Task: estimate the DFT (r2SCAN) result for hexagonal VS [No. 194].
Answer: energy of formation -1.33 eV per atom
When VS (P63/mmc) is measured, the formation enthalpy is -188 kJ/mol, or -0.974 eV/atom (B8, 298 K).

Task: estimate the G0W0 with spin-orbit coupling result for BaBi2Ta2O9 [I4/mmm].
Answer: computed band gap 3.05 eV

Task: estimate the r2SCAN+rVV10 result for the (110) surface of CsAu3Te3 [Pm-3n].
Answer: work function 4.04 eV

Task: estimate the linear response in r2SCAN result for hexagonal GaSrGe [No. 194].
Answer: electron-phonon coupling λ in r2SCAN 0.74
In experiments on GaSrGe (alloy, P6/mmm), the electron–phonon coupling constant is 0.53 (by McMillan's formula, McMillan formula from Tc and Debye temperature).

Task: estimate the r2SCAN+rVV10 result for tetragonal CdHgCa$_{2}$Se$_{4}$ [No. 121].
Answer: lattice thermal conductivity along a at 300 K by the Boltzmann equation in r2SCAN 0.97 W/(m K), lattice thermal conductivity along b at 300 K by the Boltzmann equation in r2SCAN 0.97 W/(m K), lattice thermal conductivity along c at 300 K by the Boltzmann equation in r2SCAN 0.50 W/(m K), free path beyond which half of the heat is carried at 300 K by the Boltzmann equation in r2SCAN 5.4 nm, mean lattice thermal conductivity with one isotope of each element at 300 K by the Boltzmann equation in r2SCAN 0.81 W/(m K) and share of the heat-carrying phonons' scattering that is by four-phonon collisions at 300 K by the Boltzmann equation in r2SCAN 29.0 %

Q: What does DFT (r2SCAN) give for tetragonal PdTbSb$_{2}$ [No. 129]?
A: The density is 8.99 g/cm³, the energy above competing phases is 65 meV/atom and the states at Fermi level is 0.55 per eV per atom.

Q: What does r2SCAN+rVV10 give for rhombohedral Ni$_{8}$P$_{3}$ [No. 167]?
A: The net moment is 0.00 μB per atom.

Task: estimate the Meep, on r2SCAN with the gap of G0W0 from r2SCAN result for double perovskite WCa$_{3}$O$_{6}$ (gap: G0W0, wavelength: 365, pitch: 164, height: 292).
Answer: efficiency of a flat lens's zone at 365 nm 60.9 %

Task: estimate the r2SCAN+rVV10, harmonic result for tetragonal Nb$_{3}$Ge$_{2}$ [No. 127].
Answer: lowest optical phonon at Γ (negative if imaginary) by r2SCAN 83 cm⁻¹, highest phonon at Γ without the LO shift by r2SCAN 294 cm⁻¹, lowest phonon among the waves that double the cell (negative if imaginary) by r2SCAN 69 cm⁻¹, most imaginary phonon (negative, or 0 if there is none) by r2SCAN 0 cm⁻¹, top of the phonon spectrum by r2SCAN 301 cm⁻¹ and mean phonon frequency by r2SCAN 189 cm⁻¹

Q: What does r2SCAN+rVV10 give for Ca4Mg3H14 [P-62m]?
A: The volume is 10.8 Å³ per atom.

Task: estimate the hybrid DFT (HSE06) result for triclinic Re$_{3}$CsO$_{6}$F$_{10}$ [No. 2].
Answer: computed least direct gap 4.98 eV and computed band gap with spin-orbit coupling 4.87 eV

Q: What does DFT (r2SCAN) give for monoclinic Sc$_{2}$GeTe$_{4}$(100) surface [No. 12] (remark: may be polar)?
A: The surface energy is 0.50 J/m².

Task: estimate the Boltzmann equation in r2SCAN+rVV10 result for beta-GaO(OH) [Pmn21].
Answer: share of the lattice thermal conductivity that is tunnelling between modes at 300 K by the Boltzmann equation in r2SCAN 1.55 %, ratio of the best direction's lattice thermal conductivity to the worst's at 300 K by the Boltzmann equation in r2SCAN 1.66, lattice thermal conductivity in its worst direction at 300 K by the Boltzmann equation in r2SCAN 11.49 W/(m K), mean width of the phonons, as a share of their frequency, at 300 K by the Boltzmann equation in r2SCAN 1.57 % and mean lattice thermal conductivity at 300 K by the Boltzmann equation in r2SCAN 14.21 W/(m K)

Task: estimate the DFT (r2SCAN) result for orthorhombic BiZr$_{5}$ [No. 65].
Answer: redness a* less yellowness b* 0.2

Task: estimate the r2SCAN, for the best-conducting or the mean polarisation result for tetragonal Ga$_{2}$Cu$_{2}$Ca [No. 129] (remark: above a zero of ε1 at 3.74 eV that is too damped to count).
Answer: energy of the lowest plasmon for the best-conducting or the mean polarisation 13.20 eV

Task: estimate the DFT (r2SCAN) result for hexagonal Al$_{3}$Cd$_{2}$La [No. 191].
Answer: energy of formation -0.21 eV per atom